Computed values

DFT-r2SCAN gives MgScInSi [Pmmm, no. 47] (in the MgScInAl lattice) a mean nearest-neighbour distance of 3.036 Å and a ⟨dNN⟩ (Si site, 12-fold coordination) of 3.056 Å.
HSE06+BSE gives GaSb2O4Br [P4/mmm] (on the lattice of InSb2O4Br) a 50th-percentile optical transition energy of 5.362 eV.
DFT-r2SCAN gives Mg2RhAl3 [R-3m, no. 166] a unit cell dimension a of 5.265 Å, a lattice constant c of 12.48 Å, a volumetric mass density of 3.867 g/cm3, a mean nearest-neighbour distance of 2.709 Å and an average distance from Al to its 12 nearest neighbors of 2.830 Å.
DFT-PBEsol predicts that SiC [Cm] has an atomic volume of 10.4 Å^3/atom. Experimentally, SiC (R3m) has a volume of 10.33 Å³/atom (diffraction).
MACE-MPA-0+D3(BJ) (machine-learned potential) predicts that Ag2In2SeSTe2 [P1, no. 1] has a modulus of rigidity (Hill average) of 11.27 GPa, a Hill-averaged Young's modulus of 31.21 GPa, a highest phonon frequency at q = 0 for the cell used in the calculation of 286.7 cm-1, an alloy formation enthalpy from the Cc parent compounds AgInSTe and AgInSeTe of 0.170 meV per atom, a Poisson's ratio (Voigt–Reuss–Hill average) of 0.385 and a longitudinal acoustic velocity (polycrystalline average) of 3.248 km/s.
evGW0@PBEsol gives Ga6NP5 [Pmm2] a calculated band-gap energy of 0.92 eV.
PET-MAD-S 1.6 (machine-learned potential) gives In2AlPAs2 [P3m1, no. 156] a lowest ω_opt(Γ) (< 0 if imaginary) of 47.92 cm-1, an average κL at room temperature of 23.52 W/m-K, a κL perpendicular to c at room temperature of 26.36 W/m-K, a lattice thermal conductivity in the c direction at room temperature of 17.85 W/m-K and a Tr(κL)/3 at room temperature with zero isotopic mass variance of 23.58 W/m-K.
r2SCAN+rVV10 gives PdTeSe [P2_1/c, no. 14] a unit cell dimension a of 6.779 Å, a b of 6.259 Å, a lattice constant c of 6.411 Å, a volumetric mass density of 7.646 g/cm3, a mean nearest-neighbour distance of 2.549 Å and a conventional-cell β of 91.61 deg.
M06-HF predicts that GaAl6BN8 [P-4m2] (+2% biaxial strain in the (001) plane, other dimensions held) has a calculated direct band gap of 9.764 eV.
HISS+SOC predicts that Au6In [P4/mmm] (on the lattice of Au6Ag) has a DOS near EF (about ±0.2 eV) of 0.253 states/eV per atom.
DFT-PBEsol predicts that TaW2Ru [Pm, no. 6] has a lowest ω_opt(Γ) (< 0 if imaginary) of 112.8 cm-1, a λ of 0.960 and a 300 K electron mean free path of 3.139 nm.
DFT-HSE06 gives CaLaPd2As2 [P-3m1, no. 164] (+1.2% uniaxial deformation along [11-20]) a calculated band-gap energy of 0.00 eV.